Computed values

DD-RSH-CAM run on wurtzite CdSe (P6_3mc, #186), -1% biaxial strain in the (11-20) plane finished: calculated band gap E_g = 1.73 eV [measured: unstrained CdSe (wurtzite, P63mc): band gap 1.75 eV (298 K)]
r2SCAN+SOC run on Au3 Zr1 (P6_3/mmc, #194) finished: calculated band gap E_g = 0.00 eV
HISS run on Si1 Ti1 W1 (P4/nmm, #129), on the lattice of TiVSi finished: calculated band gap E_g = 0.00 eV
hybrid DFT (HSE06) run on L10 VPt, +2% uniaxial strain along [001], other dimensions held finished: calculated band gap E_g = 0.00 eV
r2SCAN+D3(BJ) run on Al3 As1 P2 (P6_3mc, #186), on the lattice of Ga3P2As finished: calculated band gap E_g = 2.02 eV
ωB97X run on wolframite-type ScNbO4 (P2/c, #13), on the lattice of InNbO4 finished: calculated band gap E_g = 10.16 eV [measured: unstrained ScNbO4 (monoclinic wolframite-type, P2/c): band gap 4.8 eV (powder, UV-vis diffuse reflectance)]
DFT-PBEsol run on ordered Ga0.4Al0.6P (Cm, #8) finished: calculated band gap E_g = 1.46 eV
v2-sregTM run on Ag1 F2 K1 (P6_3/mmc, #194), -3% biaxial strain in the (11-20) plane finished: calculated band gap E_g = 1.63 eV
hybrid DFT (HSE06) run on kesterite-type Cu2ZnSnSe4 finished: calculated band gap E_g = 0.79 eV [measured: band gap 1.0 eV (kesterite, approximate value)]
B1WC run on As2SSe2 (R-3m), -1.5% biaxial strain in the (0001) plane finished: calculated band gap E_g = 1.13 eV [measured: unstrained As2SSe2 (amorphous): optical gap 1.94 eV]
r2SCAN+rVV10 run on ordered MgSi0.5Ge0.5Sb2 (I-4, #82) finished: calculated band gap E_g = 0.73 eV
HSE03 run on PtPbAsO6 (P312) finished: calculated band gap E_g = 0.00 eV
hybrid DFT (HSE06) run on Li1 O1 (C2/m, #12) finished: calculated band gap E_g = 4.93 eV [measured: Li1 O1 (P63/mmc): optical gap 3.0 eV (powder, 295 K, UV/Vis diffuse reflectance)]
hybrid DFT (HSE06) run on Al2 Ga1 N3 (P-3m1, #164), +2% uniaxial strain along [11-20], other dimensions held finished: calculated band gap E_g = 3.94 eV [measured: Al2 Ga1 N3 (alloy, P63mc): band gap 4.87 eV (film, optical transmittance and reflectance)]
DFT-PBEsol run on ordered Ga0.5Al0.5O (R-3m, #166), +2.4% uniaxial strain along [1-100], other dimensions held finished: calculated band gap E_g = 0.00 eV
HSE12 run on Au1 Pt5 (P4/mmm, #123), -1.2% biaxial strain in the (001) plane finished: calculated band gap E_g = 0.00 eV
hybrid DFT (HSE06) run on Ca2PdNiZn (Imm2) finished: calculated band gap E_g = 0.00 eV
PBEsol0 run on As1 Ba4 Br1 Cl1 Rh1 (P2/m, #10), +1% uniaxial strain along [010] finished: calculated band gap E_g = 1.91 eV
M06-2X run on Na1 S1 (R3m, #160) finished: calculated band gap E_g = 4.51 eV
hybrid DFT (HSE06) run on Bi2 In3 (P-3m1, #164), on the lattice of In3Sb2 finished: calculated band gap E_g = 0.00 eV
hybrid DFT (HSE06) run on Ca4PNBr2 (P2/m) finished: calculated band gap E_g = 2.19 eV
hybrid DFT (HSE06) run on In1 Sb1 Ti1 (P4/nmm, #129) finished: calculated band gap E_g = 0.00 eV
WC run on Co1 Mn1 (Pmma, #51), -0.5% biaxial strain in the (001) plane finished: calculated band gap E_g = 0.00 eV
hybrid DFT (HSE06) run on Cs2SnCl4I2 (I4/mmm) finished: calculated band gap E_g = 2.58 eV
HISS run on Ag2 Cl6 Pb1 Sr1 (R-3, #148), at 1.5 GPa finished: calculated band gap E_g = 5.02 eV
HISS run on Nb5 Pb3 (Cmmm, #65) finished: calculated band gap E_g = 0.00 eV
vdW-DF3-opt1 run on Ba2 F1 In1 O3 (P4/nmm, #129) finished: calculated band gap E_g = 2.15 eV [measured: band gap 4.28 eV (powder, diffuse reflectance)]
hybrid DFT (HSE06) run on ordered Zr0.5Hf0.5S1.5Se0.5 (P3m1, #156) finished: calculated band gap E_g = 1.26 eV
hybrid DFT (HSE06) run on ordered Mg0.25Cd0.5Hg0.25Te (I-42m, #121) finished: calculated band gap E_g = 1.53 eV
HSEsol run on Al1 As2 B2 P1 (Imm2, #44), +3.6% uniaxial strain along [010] finished: calculated band gap E_g = 1.13 eV
hybrid DFT (HSE06) run on Ge1 Hf3 O8 (P-43m, #215) finished: calculated band gap E_g = 6.10 eV
hybrid DFT (HSE06) run on Ba1 Cd1 Sn1 (Imm2, #44) finished: calculated band gap E_g = 0.00 eV